NbZrN (space group P4/nmm) by r²SCAN => volume 15 Å³/atom
B2 YZn, pressure: 2 GPa by PET-OMAD-S (machine-learned potential) => volume 21 Å³/atom; vs lab value: YZn (Pm-3m) at ambient pressure: volume 22.56 Å³/atom (diffraction)
Sb3GaS4Te2 (space group Cm) by SevenNet-0 (machine-learned potential) => volume 33 Å³/atom
CuSc2O (space group R3m) by HSE => volume 15 Å³/atom
FrAu3Se2 (space group C2/m) by r²SCAN => volume 32 Å³/atom
Nb4Co3Ir (space group I4/mmm), uniaxial strain ε = -1.5% along [110] by LDA => volume 14 Å³/atom
SrCa2Au (space group P4mm) by GGA-PBEsol => volume 33 Å³/atom
TaNb3V4Al4 (space group Pmm2) by r2SCAN+SOC => volume 16 Å³/atom
TiRu4Al3 (space group P4/mmm) by PET-OMat-S (machine-learned potential) => volume 14 Å³/atom
RbGaSbH (space group P3m1) by r²SCAN => volume 26 Å³/atom
Hf2SnSb3 (space group P-4m2), biaxially strained by +0.75% in the (100) plane by PET-OMAD-S (machine-learned potential) => volume 23 Å³/atom
BaP (space group C2/m) by GGA-PBEsol => volume 30 Å³/atom
LaLuO3 (space group Pnma) by GGA-PBEsol => volume 14 Å³/atom
Nb2GaC (space group R3m) by r²SCAN => volume 14 Å³/atom
Sc3GaSi2 (space group Immm) by HSE => volume 19 Å³/atom
MgZrFe4 (space group F-43m) by GGA-PBEsol => volume 13 Å³/atom
V8SeS3 (space group I4mm) by HSE06+D3(BJ) => volume 13 Å³/atom
ScSb3SeTe5 (space group Pm) by LDA => volume 30 Å³/atom
Ba3SiS5 (space group I4/mcm) by r²SCAN => volume 27 Å³/atom; vs lab value: Ba3SiS5 (Pnma): volume 27.44 Å³/atom (diffraction)
VMnGa (space group I4mm), uniaxial strain ε = -1.5% along [001] by HSE => volume 12 Å³/atom
MgZnO2 (space group Pmmn), pressure: 8 GPa by r²SCAN => volume 9 Å³/atom
Ba3ZnN2O (space group P4/mmm) by LDA => volume 21 Å³/atom
GaAl5N6 (space group P3m1), uniaxial strain ε = -2% along [0001] by GGA-PBEsol => volume 10 Å³/atom
BaCa3Be2N4 (space group Amm2) by LAK => volume 16 Å³/atom